Within r2SCAN, LiAg(NO<sub>3</sub>)<sub>2</sub> [C2/c, #15] is found to have a shortest N–O distance of 1.24 angstrom, a shortest Li–O distance of 2.17 angstrom and a shortest Ag–O distance of 2.41 angstrom.
Within r2SCAN, Pt<sub>3</sub>Bi<sub>2</sub>Te<sub>2</sub> [C2/m, #12] is found to have a main component V<sub>zz</sub> of the EFG tensor at Bi of -15.5 ×10²¹ V/m², a η<sub>Q</sub>(Bi) of 0.94, a magnitude of the Bi quadrupole coupling constant of 158 MHz, a highest ν<sub>NQR</sub>(Bi) of 24.3 MHz, a main component V<sub>zz</sub> of the EFG tensor at Te of 17.9 ×10²¹ V/m² and a η<sub>Q</sub>(Te) of 0.78.
Within r2SCAN, BaAu4Sn6 [P-6m2] is found to have a mean Ba Bader volume of 27.1 Å³, a mean Au Bader volume of 26.5 Å³ and a mean Sn Bader volume of 23.5 Å³.
Within r2SCAN, Sc<sub>4</sub>Rh<sub>5</sub>In [P4/mmm, #123] is found to have a shortest Sc–Rh distance of 2.75 angstrom and a shortest Rh–In distance of 2.79 angstrom.
Nb<sub>2</sub>WSe<sub>4</sub>S<sub>2</sub> [R3m, #160] was studied in r2SCAN+rVV10, where its total magnetic moment per atom equals 0.00 μB/atom.
Within r2SCAN, GaNbO<sub>4</sub> [P2/c, #13] is found to have a mean Bader charge on gallium atoms of 2.06 e, a mean Bader charge on niobium atoms of 2.89 e and a mean Bader charge on oxygen atoms of -1.24 e.
Within r2SCAN, Mg<sub>3</sub>Ga<sub>8</sub>Al<sub>3</sub> [Immm, #71] is found to have a worst-axis resistivity scaling figure of merit ρ<sub>0</sub> × λ of 12.4 ×10⁻¹⁶ Ω m².
Within r2SCAN, Zn4Ga3Al [C2/m] is found to have a mean Zn Bader volume of 15.9 Å³, a mean Ga Bader volume of 19.2 Å³ and a mean Al Bader volume of 15.3 Å³.
Within r2SCAN, Ag<sub>2</sub>GeAsSe<sub>4</sub> [P1, #1] is found to have a ħω_p (intraband, unscreened) of 2.38 eV, a smallest principal Drude plasma energy ħω_p of 1.91 eV, a first (lowest) plasmon energy of 16.85 eV, a percentage of solar radiation absorbed by an opaque slab of 60 %, a daylight transmittance of a 10 nm film of 28 % and an energy width ΔE of the hyperbolic window of 0.00 eV.
Sr<sub>4</sub>RhPt [C2/c, #15] was studied in r2SCAN (remark: metallic, and in good metals electrons carry most of the heat), where its bulk-to-shear modulus ratio equals 2.36, its longitudinal sound velocity equals 2.98 km s⁻¹, its transverse speed of sound equals 1.55 km s⁻¹, its v<sub>m</sub> equals 1.73 km s⁻¹, its Θ<sub>D</sub> equals 162 K and its minimum lattice thermal conductivity equals 0.33 W m-1 K-1.
PrPmO2(O2) [Cm] was studied in r2SCAN, where its formation energy from the elements equals -3.07 eV atom⁻¹.
Y<sub>2</sub>MgNi<sub>3</sub>Ge<sub>4</sub> [P-4m2, #115] was studied in r2SCAN, where its 4d orbital population per Y atom (occupied states) equals 2.2, its yttrium 4d band centre (filled states only, Fermi level at zero) equals -2.71 eV, its 3d orbital population per Ni atom (occupied states) equals 8.9, its nickel 3d band centre (filled states only, Fermi level at zero) equals -2.13 eV, its 4s orbital population per Ge atom (occupied states) equals 1.4 and its germanium 4s band centre (filled states only, Fermi level at zero) equals -9.09 eV.
Within r2SCAN+rVV10, KBrCl<sub>6</sub> [C2/m, #12] is found to have a m*<sub>DOS</sub> (electrons) of 3.5 m₀, an effective conduction band density of states (300 K) of 1.6e+20 cm^-3, an energy separation between the two lowest conduction bands of 0.12 eV, a m<sub>h</sub>* of 2.1 m₀, a hole density-of-states effective mass of 4.1 m₀ and a valence-band effective DOS at room temperature of 2.1e+20 cm^-3.
LaIr2In7 [I4/mmm] was studied in r2SCAN, where its mean Bader charge on lanthanum atoms equals 1.26 e, its mean Bader charge on iridium atoms equals -1.36 e and its mean Bader charge on indium atoms equals 0.21 e.
C<sub>6</sub>H<sub>4</sub>ClNO<sub>3</sub> [P2<sub>1</sub>/c, #14] was studied in r2SCAN + spin-orbit coupling, where its r2SCAN gap with SOC equals 3.06 eV.
Within r2SCAN+U, UTl₂CsBr₆ [P2₁/c] is found to have a total magnetic moment per atom of 0.30 μB/atom.
Within r2SCAN, Heusler Pd<sub>2</sub>HfAl [Fm-3m, #225] (remark: metallic, and in good metals electrons carry most of the heat) is found to have a bulk-to-shear modulus ratio of 7.54, a longitudinal sound velocity of 4.32 km s⁻¹, a transverse speed of sound of 1.45 km s⁻¹, a v<sub>m</sub> of 1.65 km s⁻¹, a Θ<sub>D</sub> of 194 K and a minimum lattice thermal conductivity of 0.63 W m-1 K-1. Experiment gives it a Debye temperature of 177 K (cubic Heusler, calorimetric, heat capacity).
Eu<sub>2</sub>BiNbO<sub>6</sub> [C2/m, #12] was studied in r2SCAN, where its formation energy from the elements equals -2.66 eV atom⁻¹.
Within r2SCAN, Pd<sub>7</sub>Bi<sub>3</sub> [C2/m, #12] is found to have a ħω_p (intraband, unscreened) of 3.62 eV, a smallest principal Drude plasma energy ħω_p of 3.55 eV, a first (lowest) plasmon energy of 12.83 eV, a negative of the ratio of the real to the imaginary part of the permittivity at 633 nm of 0.27, a percentage of solar radiation absorbed by an opaque slab of 36 % and a daylight transmittance of a 10 nm film of 20 %.
Within r2SCAN, VRh2 [Pnma] is found to have a density of states at the Fermi level of 0.80 per eV per atom.
Within r2SCAN, VCoRu<sub>2</sub> [P4/mmm, #123] is found to have a magnitude of the Co quadrupole coupling constant of 28.8 MHz, a highest ν<sub>NQR</sub>(Co) of 6.16 MHz, a main component V<sub>zz</sub> of the EFG tensor at Ru of 2.23 ×10²¹ V/m², a η<sub>Q</sub>(Ru) of 0.36, a magnitude of the Ru quadrupole coupling constant of 24.8 MHz and a highest ν<sub>NQR</sub>(Ru) of 7.26 MHz.
Within r2SCAN, NpMn<sub>2</sub>Si<sub>2</sub> [I4/mmm, #139] is found to have a total magnetic moment per atom of 0.00 μB/atom.
NaCmF4 [P3] was studied in r2SCAN shifted to the HSE06 gap, where its lowest photon energy with direct absorption coefficient α<sub>dir</sub> ≥ 1 μm⁻¹ equals 7.51 eV, its theoretical absorption onset energy minus bandgap equals 0.13 eV, its lowest photon energy with direct absorption coefficient α<sub>dir</sub> ≥ 10 μm⁻¹ equals 9.76 eV, its direct-transition absorption coefficient α(589 nm) equals 0.00 per μm and its limiting efficiency of a 0.5-micrometre-thick solar cell based on the direct absorption spectrum equals 0.0 %.
Within HSE06, Tl<sub>2</sub>Y<sub>2</sub>PaS<sub>6</sub> [C2/m, #12] is found to have a theoretical energy band gap of 2.05 eV.